First-principles data

When NbC (Fm-3m) is measured, the volume is 11.16 Å³/atom (diffraction). At the optB88-vdW level, rock-salt NbC shows a cell volume per atom of 11.3 A^3/atom.